DFT results

compound; space group; system; functional; volume [Å³/atom]; experimental value
Al₁₉Pt₈Y₃; P6₃/mmc; -; r²SCAN; 17.3; -
OSc₃; P3̄m1; -; SCAN; 18.5; -
LiInC2; R-3m; -; r²SCAN; 16.5; -
Ag₂HgS₃SnTe; Cm; -; HSE06+D3; 25.5; -
GaLi₂Pd; F4̄3m; -; r²SCAN; 13.8; -
CuP₁₅; P2₁/c; no spin; r²SCAN; 22.1; -
Ca5LaCu16Al7; P4/mmm; -; r²SCAN; 16.5; -
As₄Be₈CdNi₁₂Rb; Pmmm; -; r²SCAN; 12.9; -
Ag₁₅BCd₈Ge₇Se₃₂Zn; P1; -; GGA-PBEsol; 25.2; -
Be3Ga2Si6O18; P6/mcc; -; r²SCAN; 12.0; -
V2O5; P4122; -; r2SCAN+U; 17.5; V2O5 (Pmmn): volume 12.91 Å³/atom (diffraction)
Pt2SnBi; Pmmn; -; r2SCAN+rVV10; 21.4; -
AsNd₂O₂SbZn₂; P2/m; -; HSE; 20.1; -
AgAl27Sn14Te14; P1; -; HSEsol; 29.5; -
MoNb₄Te₄; I4/m; -; r2SCAN+rVV10; 23.4; -
MgAu2InSn2; P-4m2; -; r²SCAN; 23.2; -